{"formula": "fct CoPt", "case": "+3% equibiaxial strain in (001)", "xc": "PBEsol+SOC", "density of states within about 0.2 eV of the Fermi level [states/eV per atom]": 1.290, "largest spin moment on one atom [μB]": 1.845, "largest orbital moment on one atom, in size [μB]": 0.092, "measured": "CoPt (P4/mmm): ordered moment 1.7 μB (for Co, on a powder)"}
{"formula": "FeIn2S4", "sg": "I-4", "case": "-0.5% biaxial strain in the (110) plane", "xc": "r2SCAN", "lattice constant c [Å]": 10.94, "density [g/cm³]": 4.046, "mean distance to the nearest neighbour [Å]": 2.375, "shortest distance from Fe to its first shell of neighbours [Å]": 2.332, "longest distance from Fe to its first shell of neighbours [Å]": 2.335, "strain normal to the (110) plane [%]": 0.257, "measured": "unstrained FeIn2S4 (spinel, Fd-3m): density 4.49 g/cm³ (298 K)"}
{"formula": "KGaS2 (potassium thiogallate)", "sg": "I-42d", "xc": "r2SCAN", "formation energy [eV per atom]": -1.19}
{"formula": "O6 Sn2 Zr1", "sg": "P-31m", "xc": "MACE-MPA-0 (machine-learned potential)", "lowest optical phonon at the zone centre (negative if imaginary) [cm⁻¹]": 105.0}
{"formula": "SnZn3S2Se2", "sg": "Cmm2", "xc": "SOGGA11-X", "calculated band gap [eV]": 2.65}
{"formula": "Ag6 In1 Ni2", "sg": "Immm", "xc": "HSE06", "volume [Å³ per atom]": 16.4}
{"formula": "Au4In3Sb", "sg": "Pmmm", "xc": "r2SCAN", "remark": "doubtful: the cells may differ in a second way, such as a distortion that only some of them made, so their differences needn't come from the stated change", "energy relative to the I4/mmm order [meV/atom]": 6.916}
{"formula": "Cs1 Ir1 S2", "sg": "R3m", "xc": "r2SCAN", "lattice constant a [Å]": 3.748, "lattice constant c [Å]": 22.23, "density [g/cm³]": 7.169, "mean distance to the nearest neighbour [Å]": 2.652}
{"formula": "As2 Bi4 Te3", "sg": "P-3m1", "xc": "HISS", "calculated smallest direct gap [eV]": 0.605}
{"formula": "alpha-cristobalite germanium dioxide", "sg": "P4_12_12", "case": "+1.6% equibiaxial strain in (100)", "xc": "HSE06", "calculated smallest direct gap [eV]": 5.535, "hole mass (harmonic mean over directions) [m_e]": 2.835, "energy relative to the unstrained cell [meV/atom]": 0.889, "mean in-plane stress, positive in tension [GPa]": 0.796, "measured": "unstrained GeO2 (rutile, P42/mnm): optical gap 5.35 eV (direct-allowed transition)"}
{"formula": "Ca1 Ge3 Ni3 O12 Si1", "sg": "R-3", "xc": "r2SCAN", "mean electron effective mass [electron masses]": 3.26}
{"formula": "CsNa2Sb", "sg": "R-3m", "xc": "LDA", "hole mass (harmonic mean over directions) [m_e]": 0.175}
{"formula": "Al1 Cs2 Ga1 S4", "sg": "C2", "xc": "TASK", "mean electron effective mass [electron masses]": 1.80}
{"formula": "Fe1 Lu1 Si1", "sg": "P4/nmm", "xc": "r2SCAN+rVV10", "calculated band gap [eV]": 0.00}
{"formula": "O7 Sn1 Sr3 Ti1", "sg": "I4mm", "xc": "MACE-MPA-0+D3(BJ) (machine-learned potential)", "remark": "without LO-TO splitting", "highest zone-center phonon frequency [cm⁻¹]": 757}
{"formula": "Ta1 W1", "sg": "Cmme", "xc": "SCAN", "density of states within about 0.2 eV of the Fermi level [states/eV per atom]": 0.649, "mean Fermi velocity [10⁵ m/s]": 6.072}
{"formula": "B3 In1 N4", "sg": "Amm2", "case": "-0.75% equibiaxial strain in (010)", "xc": "HSE06", "longest distance from N to its first shell of neighbours [Å]": 1.501, "strain normal to the (010) plane [%]": 0.697}
{"formula": "Cu2 Si4 V1 Zr1", "sg": "P4mm", "xc": "r2SCAN", "elastic constant C33 [GPa]": 225.6, "elastic constant C44 [GPa]": 122.6, "Poisson's ratio (Hill average)": 0.217, "longitudinal speed of sound in a polycrystal [km/s]": 7.163, "transverse speed of sound in a polycrystal [km/s]": 4.305, "elastic Debye temperature [K]": 588.4}
{"formula": "Ga3 Ge2 Ni1 Sc3", "sg": "P-62m", "xc": "MACE-MPA-0 (machine-learned potential)", "formation energy [eV per atom]": -0.70}
{"formula": "Ag1 Fe1 Pd3", "sg": "Cmcm", "xc": "r2SCAN", "volume [Å³ per atom]": 14.9}
{"formula": "C1 Cd1 Cr2", "sg": "Cm", "case": "uud state", "xc": "LDA", "remark": "doubtful", "net magnetic moment [μB per atom]": 0.00}
{"formula": "Ga1 La1 Y3 Zn3", "sg": "R3m", "case": "R3m atomic arrangement with 25% mixed pairs", "xc": "PBEsol", "volume [Å³ per atom]": 22.7}
{"formula": "Ge1 O4 Ti1", "sg": "Cmmm", "xc": "PBEsol0", "calculated smallest direct gap [eV]": 3.415}
{"formula": "Co1 Mn1 Ni14", "sg": "Amm2", "case": "-3.6% strain along [010], no Poisson relaxation", "xc": "PET-OMat-S (machine-learned potential)", "energy relative to the unstrained cell [meV/atom]": 15.78, "uniaxial stress, positive in tension [GPa]": -13.42}